First-principles data

PBEsol+SOC run on MoP2 (space group Pa-3, No. 205) finished: magnetic moment = 0.67 μB per atom
PET-OMat-S (machine-learned potential) run on Zr5SnSi2 (space group I4/mcm) finished: elastic constant C44 = 54.20 GPa, Poisson's ratio (Hill average) = 0.273, longitudinal speed of sound in a polycrystal = 5.381 km/s, transverse speed of sound in a polycrystal = 3.007 km/s, elastic Debye temperature = 364.4 K
HSE06 run on W2C (space group P-31m, No. 162), -0.8% axial strain in the [0001] direction finished: density of states within about 0.2 eV of the Fermi level = 0.424 states/eV per atom
PBEsol run on SnSi3O8 (space group Immm, No. 71) finished: volume = 8.9 Å³ per atom
r2SCAN run on Tm3PbB (space group Pm-3m), on the lattice of Tm3PbC finished: density of states within about 0.2 eV of the Fermi level = 1.855 states/eV per atom, spin polarisation near the Fermi level = -82.11 %, largest spin moment on one atom = 1.728 μB
rSCAN run on HfPdNiAl (space group P6_3mc, No. 186) finished: volume = 15.5 Å³ per atom
r2SCAN run on NbWGe2Si2 (space group C2/m), -0.8% biaxial strain in the (001) plane finished: lattice constant a = 8.696 Å, lattice constant b = 3.273 Å, lattice constant c = 6.637 Å, density = 9.046 g/cm³, mean distance to the nearest neighbour = 2.657 Å, shortest distance from Nb to its first shell of neighbours = 2.707 Å
PBEsol run on NdAlSi2 (space group P-3m1, No. 164) finished: lattice constant a = 4.094 Å, lattice constant c = 11.00 Å, density = 4.728 g/cm³, mean distance to the nearest neighbour = 2.577 Å, shortest distance from Nd to its first shell of neighbours = 2.986 Å, longest distance from Nd to its first shell of neighbours = 3.478 Å
PBEsol run on Mn4NiAl5 (space group P4/mmm, No. 123), (100)-plane biaxial strain: +1% finished: volume = 12.7 Å³ per atom
r2SCAN run on ZrTi4Co (space group P4/mmm, No. 123) finished: calculated band gap = 0.00 eV
TM run on V5Cr3 (space group P4/mmm) finished: density of states within about 0.2 eV of the Fermi level = 1.195 states/eV per atom
r2SCAN run on Ga5AsSb4 (space group I-4, No. 82), (110)-plane biaxial strain: +0.75% finished: energy relative to the unstrained cell = 0.963 meV/atom, mean in-plane stress, positive in tension = 0.823 GPa
PBEsol run on HfZrAg (space group I4mm) finished: density of states within about 0.2 eV of the Fermi level = 0.516 states/eV per atom, mean Fermi velocity = 4.414 10⁵ m/s, shear modulus (Hill average) = 49.58 GPa, Young's modulus (Hill average) = 130.6 GPa, elastic constant C11 = 184.8 GPa, elastic constant C12 = 65.43 GPa
rev-vdW-DF2 run on HfVSe2Te2 (space group P-3m1, No. 164) finished: density = 7.314 g/cm³, mean distance to the nearest neighbour = 2.702 Å, lattice constant a = 3.674 Å, lattice constant c = 12.48 Å, mean distance from the V site to its 6 nearest neighbours = 2.553 Å
HSE03 run on LiHg2InSe2S2 (space group P-4, No. 81), (001)-plane biaxial strain: -1% finished: calculated band gap = 1.33 eV
PBEsol+DMFT run on Ti2SnP (space group P6_3/mmc, No. 194) finished: largest lasting moment of a d shell in the paramagnet = 0.169 μB, largest instantaneous moment of a d shell = 1.651 μB, mass enhancement of the quasiparticles = 1.216
PBEsol run on cubic perovskite CsPbBr3 finished: bulk modulus = 21 GPa; vs lab value: CsPbBr3 (Pnma): bulk modulus 15.5 GPa
r2SCAN run on BaSnCuSe3 (space group P2_1/m, No. 11) finished: lattice constant a = 8.910 Å, lattice constant b = 4.192 Å, lattice constant c = 9.076 Å, density = 5.665 g/cm³, mean distance to the nearest neighbour = 2.716 Å, β of the conventional cell = 105.8 °
r2SCAN+D3(BJ) run on C7H7Cl2CuN7 (space group P-1, No. 2), under an applied pressure of 1.5 GPa finished: volume = 10.8 Å³ per atom; vs lab value: C7H7Cl2CuN7 (P-1) at ambient pressure: volume 12.40 Å³/atom (173 K, diffraction)
rev-vdW-DF2 run on LiCdI3 (space group C2/m) finished: calculated band gap = 2.28 eV
SOGGA11 run on W5Cu (space group C2/m) finished: density of states within about 0.2 eV of the Fermi level = 0.601 states/eV per atom
r2SCAN+SOC run on BaSrHfS4 (space group Cmmm, No. 65), (001)-plane biaxial strain: +1%, cell clamped out of plane (remark: doubtful) finished: electron effective mass = 0.28 electron masses
r2SCAN run on Ag3Al5 (space group Cm, No. 8), (001)-plane biaxial strain: -1% finished: density of states within about 0.2 eV of the Fermi level = 0.233 states/eV per atom, energy relative to the unstrained cell = 1.810 meV/atom, mean in-plane stress, positive in tension = -1.759 GPa
HSE06 run on Cu2ZnHfS4 (space group Pmn2_1, No. 31) finished: density = 5.128 g/cm³, mean distance to the nearest neighbour = 2.342 Å, lattice constant a = 7.736 Å, lattice constant b = 6.618 Å, lattice constant c = 6.315 Å, mean distance from the Hf site to its 4 nearest neighbours = 2.399 Å